Calculated properties

| formula | space group | case | theory | remark | average volume per atom [A^3/atom] | experimental value |
|---|---|---|---|---|---|---|
| Au2YMg | P63/mmc | - | DFT-PBEsol | - | 20.5 | - |
| L10 CuAu | - | +0.8% uniaxial strain along [110] | vdW-DF3-opt2 | - | 14.5 | unstrained CuAu (P4/mmm): volume 14.39 Å³/atom (diffraction) |
| BaLi4Sb2 | R-3m | - | N12 | - | 23.8 | - |
| VGaPb4O8 | Cmmm | at 2 GPa | DFT-HSE06 | - | 13.4 | - |
| AlFeO4 | I41md | - | DFT-PBEsol | - | 8.9 | - |
| InB4N5 | Imm2 | - | GFN1-xTB (tight binding) | doubtful: it relaxed to a cell whose proportions differ from the given one's by over 8% | 7.8 | - |
| 3C-SiC | - | +2% biaxial strain in the (111) plane | AM05 | - | 10.7 | unstrained SiC (F-43m): volume 10.35 Å³/atom (diffraction) |
| 1T-VS2 | - | at 6 GPa | SCAN+rVV10 | - | 15.4 | - |